We ran PBEsol on K3W4O12 in Im-3m, cubic (+1% strain applied along the [001] axis) and found that its density of electronic states g(E) within roughly 0.4 eV on either side of the Fermi level is 0.175 states/eV per atom, its strain energy Es is 1.840 meV atom⁻¹ and its σ (uniaxial, tension positive) is 4.748 GPa.

We ran PBEsol on HfZr2TiO8 in P-42m, tetragonal (under 7.5 GPa pressure) and found that its calculated energy gap is 3.44 eV.

We ran PBE+D3(BJ) on BiAsSTe2 in R3m, rhombohedral and found that its heat of formation is -0.11 eV/atom.

We ran r2SCAN on Si3C2Ge in P3m1, trigonal and found that its density of electronic states g(E) within roughly 0.2 eV on either side of the Fermi level is 0.230 states/eV per atom.

When a free-standing 2D crystal of VSn2S6 is calculated with PBE, the density of electronic states g(E) within roughly 0.2 eV on either side of the Fermi level is 0.507 states/eV per atom and the largest single-site spin moment (m_max) is 0.000 μB.

When CdZn3Te4 in P3m1 is calculated with r2SCAN, the electron effective mass is 0.12 mₑ.

When zinc blende indium(III) arsenide is calculated with revPBE (remark: without LO-TO splitting), the highest Γ-point phonon frequency is 194 cm-1. Experimentally, it has a highest zone-centre phonon of 215 cm⁻¹ (polycrystal, far-infrared reflectivity).

When CdI2-type ferrous iodide is calculated with PW91 (remark: doubtful: it includes the strain energy of another functional's geometry), the heat of formation is -0.32 eV/atom. In the lab, FeI2 (P-3m1) shows a formation enthalpy of -27 kcal/mol (298 K).

When Sc5Al3N8 in R-3m, rhombohedral (-3% strain applied along the [1-100] axis) is calculated with r2SCAN, the strain energy Es is 12.48 meV atom⁻¹ and the σ (uniaxial, tension positive) is -13.05 GPa.

When beta-gallium(III) nitride is calculated with PBEsol, the volume per atom is 11.4 Å³ per atom. Experiment gives GaN (P63mc) a volume of 11.52 Å³/atom (diffraction).

We ran PBE on a free-standing 2D crystal of Zn3GeSe4 and found that its ⟨dNN⟩ is 2.555 Å, its vertical distance between the top and bottom atoms is 1.422 Å, its lattice constant a is 7.096 Å and its mean Zn-site bond distance (CN = 4) is 2.532 Å.

We ran MACE-MPA-0 (machine-learned potential) on CdZn4O5 in R3m, rhombohedral and found that its heat of formation is -1.46 eV/atom.

When cubic hafnium dioxide in Fm-3m, cubic is calculated with WC, the calculated energy gap is 3.76 eV. When HfO2 (phase not stated) is measured, the band gap is 5.68 eV.

We ran PBE+D3 on BaSnO2S in P4/mmm, tetragonal and found that its volume per atom is 18.9 Å³ per atom.

When PdNi3Sn4 in Pm, monoclinic (+2% isotropic strain within the (100) plane) is calculated with PBEsol, the density of electronic states g(E) within roughly 0.2 eV on either side of the Fermi level is 0.324 states/eV per atom and the average in-plane normal stress (+ tensile, − compressive) is 1.147 GPa.

We ran PBE+D2 on CrNbCN in R3m, rhombohedral and found that its net spin moment is 0.47 μ_B/atom.

We ran PBE on GaAl3O6 in Cm and found that its directionally averaged hole effective mass (harmonic mean) is 3.958 mₑ.

We ran rev-vdW-DF2 on Zr4Al2CN in P-3m1, trigonal and found that its density of electronic states g(E) within roughly 0.2 eV on either side of the Fermi level is 0.400 states/eV per atom.

We ran PBEsol on a sheet of InTaS2Se2 (remark: doubtful: it includes the strain energy of another functional's geometry) and found that its heat of formation is -0.61 eV/atom.

We ran r2SCAN on PtCdSeTe in P4/mmm (on the lattice of PtGeSeTe) and found that its ⟨dNN⟩ is 2.761 Å and its mean Cd-site bond distance (CN = 6) is 2.773 Å.

We ran PBEsol on Ca2Mg2OF6 in Pmmn, orthorhombic (+1% isotropic strain within the (001) plane) and found that its volume per atom is 12.5 Å³ per atom.

We ran MACE-MPA-0 (machine-learned potential) on carbon dioxide (CO2) in P6_422, hexagonal and found that its heat of formation is -0.72 eV/atom.

When MoCrO6 in Amm2 (+0.75% biaxial strain in the (001) plane) is calculated with r2SCAN, the electron effective mass is 0.93 mₑ.

We ran GFN1-xTB (tight binding) on Ge3Si5 in Amm2, orthorhombic (+3% isotropic strain within the (001) plane) and found that its volume per atom is 23.5 Å³ per atom.

We ran GFN1-xTB (tight binding) on NbTi2MoS8 in P-6m2, hexagonal (+0.8% strain applied along the [11-20] axis) and found that its density of electronic states g(E) within roughly 0.4 eV on either side of the Fermi level is 0.622 states/eV per atom, its strain energy Es is 0.431 meV atom⁻¹ and its σ (uniaxial, tension positive) is 0.867 GPa.

When Ti2CS2 in I4/mmm (+2.25% shear strain between [110] and [001]) is calculated with rVV10, the density of electronic states g(E) within roughly 0.2 eV on either side of the Fermi level is 0.355 states/eV per atom, the strain energy Es is 0.353 meV atom⁻¹ and the τ is 0.280 GPa.

When ZrTi3Si4 in Pm, monoclinic (+1% isotropic strain within the (001) plane) is calculated with r2SCAN, the volume per atom is 15.7 Å³ per atom.

We ran r2SCAN on 4H-copper in P6_3/mmc, hexagonal and found that its density of electronic states g(E) within roughly 0.2 eV on either side of the Fermi level is 0.292 states/eV per atom and its Fermi velocity averaged over the Fermi surface is 10.31 10⁵ m/s.

We ran PET-OMat-S (machine-learned potential) on DyFePt4 in P-6m2, hexagonal and found that its volume per atom is 17.8 Å³ per atom.

When Mg2InVO6 in Cc, monoclinic is calculated with WC (remark: doubtful: it includes the strain energy of another functional's geometry), the heat of formation is -2.32 eV/atom.

When SiSn in R3m, rhombohedral (-2% isotropic strain within the (0001) plane) is calculated with GFN1-xTB (tight binding), the volume per atom is 26.8 Å³ per atom.

When calcium sulphate (CaSO4) in F-43m, cubic (under 1 GPa pressure) is calculated with SCAN (remark: doubtful: the differences between the cells may be largely numerical noise or rounding), the electron effective mass is 0.72 mₑ.